DFT results

Formula, Symmetry, System, Theory, Remark, Result, experiment
MoNb₃W₂, P2/m, -, optB88-vdW, -, density of states within about 0.2 eV of the Fermi energy 0.610 states/eV per atom, -
B4N2PAs, P3m1, at 6 GPa, GFN1-xTB (tight binding), -, atomic volume 9.1 Å³/atom, -
Ba₄BiOP, I4mm, -, DFT-PBEsol, -, atomic volume 33.8 Å³/atom, -
AuBi₃Sn₂, Cc, -, N12, doubtful: it includes the strain energy of another functional's geometry, formation enthalpy 0.12 eV per atom, -
NbRh3, Pm-3m, +3% biaxial strain in the (110) plane, r²SCAN-L, -, atomic volume 15.4 Å³/atom, unstrained NbRh3 (Pm-3m): volume = 14.43 Å³/atom (diffraction)
MoRhTa₆, Cmmm, in the unit cell of V₆MoRh, DFT-PBEsol, -, λ 0.239; mean free path of electrons at 300 K 16.32 nm, -
LaNiAl, P4/nmm, -, DFT (LDA), doubtful: it includes the strain energy of another functional's geometry, formation enthalpy -0.43 eV per atom, -
Cl₆GaIn₂Na, R3̄, -, DFT-HSE06, -, calculated bandgap energy 3.35 eV, -
CrB-type zirconium monosilicide, -, +1% isotropic strain within the (010) plane, DFT-r2SCAN, -, calculated bandgap energy 0.00 eV, "unstrained ZrSi (B27, Pnma): band gap = 0 eV (metallic, no gap)"
AsAuCa, P6̄m2, -, DFT-r2SCAN, without LO-TO splitting, ω_max(Γ) 184 cm^-1, -
Cd₂PbS₂Te, Imm2, -, HISS, -, B_0 34 GPa, -
SrCuYSe3, P21/m, -, DFT-PBEsol, doubtful, static dielectric constant κ 14.9, -
Ga₄N₂PSb, Cm, -, DFT (LDA), doubtful: it includes the strain energy of another functional's geometry, formation enthalpy -0.12 eV per atom, -
rhombohedral nickel trifluoride, R3̄c, -, DFT-HSE06, -, atomic volume 11.3 Å³/atom, -
chalcopyrite copper indium diselenide, -, -, DFT-r2SCAN, -, atomic volume 24.6 Å³/atom, volume = 24.29 Å³/atom (diffraction)
GeS, P3m1, +2% biaxial strain in the (0001) plane, rev-vdW-DF2, -, min. optical phonon freq. at Γ (imag. as negative) 217.9 cm^-1, -
SrHfO₃ (strontium hafnate), Cmcm, -, mBEEF, -, formation enthalpy -3.57 eV per atom, SrHfO3 (Pnma): formation enthalpy = -426.26 kcal/mol (298 K)
Al5P3Sb2, R3m, -1.5% biaxial strain in the (10-10) plane, DFT-r2SCAN, -, min. optical phonon freq. at Γ (imag. as negative) 42.05 cm^-1, -
Ca2CoNiIn4, Amm2, on the lattice of Ca2NiAuIn4, optB88-vdW, -, calculated bandgap energy 0.00 eV, -
Hf4GeC2P, P-6m2, -, HISS, -, density of states within about 0.2 eV of the Fermi energy 0.243 states/eV per atom, -
Ga6As5Sb, P3m1, -, DFT-HSE06, -, calculated bandgap energy 0.42 eV, -
ordered Hf₀.₂₅Ti₀.₇₅O₂, Pm, -, r²SCAN50, -, calculated bandgap energy 8.12 eV, -
AlCTi₂, R3̄m, -, DFT (LDA), -, atomic volume 13.4 Å³/atom, -
ordered In₀.₇₅Ga₀.₂₅Se₀.₂₅S₀.₇₅, Pm, -3% isotropic strain within the (001) plane, DFT-HSE06, -, calculated bandgap energy 2.36 eV, -